## URu2Si2 (I4/mmm, no. 139)
HISS results
remark: not the ground state
net magnetization: 0.4 Bohr magnetons per atom

## Pb2FeMoO6 (Fm-3m, no. 225)
LAK results
remark: doubtful
net magnetization: 0.4 Bohr magnetons per atom

## HfZr2CrC4 (C2/m), on the lattice of HfTi2CrC4
HSE results
net magnetization: 0.2 Bohr magnetons per atom

## UCu2P2O10 (C2/m, no. 12)
HISS results
net magnetization: 0.0 Bohr magnetons per atom

## rock-salt NpTe
HSE results
net magnetization: 2.3 Bohr magnetons per atom

## BaMn2Pb2 (I4/mmm)
r²SCAN results
net magnetization: 0.0 Bohr magnetons per atom

## C10H14FeN4O12 (P-1, no. 2), P = 8 GPa
PBEsol+SOC results
net magnetization: 0.1 Bohr magnetons per atom

## TaCrIr6 (P4/mmm)
EV93 results
net magnetization: 0.2 Bohr magnetons per atom

## Gd3NbO7 (C2221), at 15 GPa
GGA-PBEsol results
net magnetization: 1.9 Bohr magnetons per atom

## YNiO3 (Pnma, no. 62)
HSE results
net magnetization: 0.2 Bohr magnetons per atom

## ZnV2O4 (I41/amd)
WC results
net magnetization: 0.0 Bohr magnetons per atom

## HfMnRhFe (F-43m, no. 216)
mBEEF results
net magnetization: 1.3 Bohr magnetons per atom

## Sr2CrTaO6 (P4/mbm, no. 127)
PBEsol+U results
remark: not the ground state
net magnetization: 0.3 Bohr magnetons per atom

## Fe3Cu4 (R3, no. 146), under biaxial strain of +1.5% in the (10-10) plane
HSE results
net magnetization: 1.3 Bohr magnetons per atom

## Ti2CrPt9 (P4/mmm, no. 123), under biaxial strain of -3% in the (110) plane
TM results
net magnetization: 0.3 Bohr magnetons per atom

## UAuSb2 (P4/nmm, no. 129), biaxially strained by +3% in the (001) plane, cell otherwise fixed
GGA-PBEsol results
net magnetization: 0.0 Bohr magnetons per atom
observed: unstrained UAuSb2 (P4/nmm): saturation moment per atom = 0.2 μB (1.9 K, spontaneous magnetization)

## Rh3Co4Ni (Pmm2, no. 25)
r²SCAN results
net magnetization: 1.4 Bohr magnetons per atom

## CdGd3O (R-3m, no. 166), -1% uniaxial strain parallel to [0001]
HSE results
net magnetization: 0.0 Bohr magnetons per atom

## W2MnPtNi2 (P4mm, no. 99), under biaxial strain of +0.8% in the (100) plane
GGA-PBEsol results
net magnetization: 0.0 Bohr magnetons per atom

## Mn3Hg3S4Te2 (P3m1, no. 156)
r²SCAN results
net magnetization: 1.2 Bohr magnetons per atom

## FePd5Sb (P4/mmm, no. 123), -1.5% uniaxial strain parallel to [110]
GGA-PBEsol results
net magnetization: 0.0 Bohr magnetons per atom

## Nb4Ti4Ru4Al3Ga (P-43m)
optB88-vdW results
net magnetization: 0.4 Bohr magnetons per atom

## VZnGa (P6_3/mmc, no. 194), P = 6 GPa
GGA-PBEsol results
net magnetization: 0.3 Bohr magnetons per atom

## LiY2RuO6 (P2_1/c, no. 14)
GGA-PBEsol results
net magnetization: 0.3 Bohr magnetons per atom

## HfTa2CrC4 (C2/m)
HSE results
net magnetization: 0.3 Bohr magnetons per atom

## Ti3NbRu3Co (Amm2, no. 38)
vdW-DF-cx results
net magnetization: 0.2 Bohr magnetons per atom

## WV3O8 (Cmmm, no. 65)
DFT-LDA results
net magnetization: 0.4 Bohr magnetons per atom

## Mn2Co3Ni5 (P4/mmm, no. 123)
GGA-PBEsol results
net magnetization: 1.1 Bohr magnetons per atom

## Mo6Co7 mu phase, +1.6% uniaxial strain parallel to [0001]
GGA-PBEsol results
net magnetization: 0.1 Bohr magnetons per atom

## MnCoAl2 (P4/mmm, no. 123), in the unit cell of MnCoZn2
GGA-PBEsol results
net magnetization: 0.8 Bohr magnetons per atom

## ZnCdMnNbO6 (P1, no. 1), ferromagnetic order
HISS results
net magnetization: 0.4 Bohr magnetons per atom

## Mn2N (P42/mnm)
GGA-PBEsol results
net magnetization: 1.1 Bohr magnetons per atom